DFT results

With DFT (PBEsol), we obtain for Ba2BiNbO6 (Pmm2) an a-axis length of 4.079 Å, a lattice parameter b of 7.992 Å, a lattice parameter c of 5.295 Å, a crystal density of 6.470 g/cc and a mean nearest-neighbor separation of 2.119 Å. With RPBE, we obtain for Ru5Ir3Ag2 (Cmmm) a magnetic moment of 0.19 μB/atom. Calculations on hexagonal magnesium diboride (+3% uniaxial strain along [1-100]) with PBE+D4 yield a DOS(EF) of 0.233 states/eV per atom, a mean carrier speed at the Fermi energy of 8.414 10⁵ m/s, a strain energy per atom of 10.70 meV/atom and a uniaxial tensile stress (negative in compression) of 12.07 GPa. In experiments on unstrained Ta2O5 (phase not stated), the density is 7.93 g/cm³ (298 K). With DFT (PBEsol), we obtain for tantalum pentoxide (Cmmm) (-1.5% uniaxial strain along [010]) an a-axis length of 3.878 Å, a lattice parameter b of 12.82 Å, a lattice parameter c of 3.866 Å, a crystal density of 7.635 g/cc, a mean nearest-neighbor separation of 1.933 Å and a shortest Ta–X distance (X in the first shell) of 1.891 Å. Calculations on TaSiC2 (P63mc) with DFT (PBEsol) yield a crystal density of 7.915 g/cc, a mean nearest-neighbor separation of 1.959 Å, an a-axis length of 3.206 Å, a lattice parameter c of 10.99 Å and an average of the 4 shortest interatomic distances from the Ta site of 2.074 Å. Calculations on CuHg3S4 (Pmm2) with DFT (PBEsol) yield a longest S bond length in the first coordination shell of 2.556 Å. With DFT (PBE), we obtain for HfNb2Mo3N6 (P-6m2) (P-6m2 order with 33% unlike pairs) (remark: doubtful: it includes the strain energy of another functional's geometry) an energy relative to the ordered P3m1 structure of 9.119 meV/atom. When ZnGeN2 (Pna21) is measured, the volume is 11.40 Å³/atom (diffraction). With DFT (PBE), we obtain for zinc germanium nitride (R3m) a volume per atom of 12.0 Å³ per atom.